First-principles data

A sheet of GaS was studied in PW91, where its calculated band gap equals 2.16 eV.
rhombohedral Li3BiTe3 (lithium bismuth telluride) (#161) was studied in PBEsol, where its electron effective mass equals 0.37 m_e.
Mn4Hf2Si3Ge (Pma2) was studied in PBE, where its largest spin moment on one atom equals 2.040 μB.
Within PBEsol, tetragonal Hf3NbO8 (hafnium niobium oxide) (#121) (uniaxial [001] strain of -1.5%, laterally clamped) is found to have an energy relative to the unstrained cell of 2.546 meV/atom and a uniaxial stress, positive in tension of -5.339 GPa.
orthorhombic BaSrHfSnO6 (#47) (uniaxial [010] strain of +1.6%, laterally clamped) was studied in PBE, where its energy relative to the unstrained cell equals 3.029 meV/atom and its uniaxial stress, positive in tension equals 4.132 GPa.
orthorhombic ordered Ta0.5Nb0.5N (#38) was studied in MACE-MPA-0 (machine-learned potential), where its lowest optical phonon at the zone centre (negative if imaginary) equals 96.32 cm⁻¹.
hexagonal Gd2O3 (P-3m1) (-3% uniaxial strain along [1-100]) was studied in optB86b-vdW+U, where its calculated band gap equals 3.88 eV. In the lab, unstrained Gd2O3 (Ia-3) shows a band gap of 5.4 eV (at an unstated temperature).
Within PBE+D3(BJ), trigonal ordered InTe0.5Se0.25S0.25 (#156) (remark: without LO-TO splitting) is found to have a highest zone-center phonon of 227 cm-1.
rhombohedral EuCdSTe (#160) was studied in PET-OMat-S (machine-learned potential), where its volume equals 27.9 Å³/atom.
hexagonal HfRhGe (hafnium rhodium germanide) (#189) was studied in PBE, where its density of states within about 0.2 eV of the Fermi level equals 0.641 states/eV per atom.
L12 TaIr3 (#221) was studied in PBE, where its density of states within about 0.2 eV of the Fermi level equals 0.379 states/eV per atom, its mean Fermi velocity equals 5.911 10⁵ m/s, its shear modulus (Hill average) equals 203.5 GPa, its Young's modulus (Hill average) equals 506.4 GPa, its elastic constant C11 equals 522.0 GPa and its elastic constant C12 equals 234.2 GPa.
monoclinic YSc3GaN5 (yttrium scandium gallium nitride) (#8) (constrained to the YSc3InN5 lattice) was studied in PBEsol, where its mean distance to the nearest neighbour equals 2.200 Å and its mean distance from the Ga site to its 6 nearest neighbours equals 2.285 Å.